Computed values

At the r2SCAN meta-GGA level, rhombohedral KRhO2 (#160) shows a crystallographic density D_x of 5.653 g/cm^3, a mean nearest-neighbour distance of 2.215 angstrom, a lattice constant a of 3.176 angstrom, a c of 17.55 angstrom and a mean bond length between the K site and its 7 nearest neighbours of 2.714 angstrom.

At the r2SCAN meta-GGA level, orthorhombic ordered In0.25Ga0.25Al0.5P (#38) shows a lowest ω_opt(Γ) (< 0 if imaginary) of 66.26 1/cm, a Tr(κ_L)/3 at 300 K of 32.85 W/(m K) and a mean κ_lat of the monoisotopic crystal at T = 300 K of 33.23 W/(m K).

According to HISS+SOC, tetra-auricupride (AuCu) has a volume per atom of 15 Å3/atom. Experimentally, AuCu (P4/mmm) has a volume of 14.39 Å³/atom (diffraction).

According to HSEsol, monoclinic lead metatantalate (PbTa2O6) (#12) has an average electron effective mass of 0.91 m_0.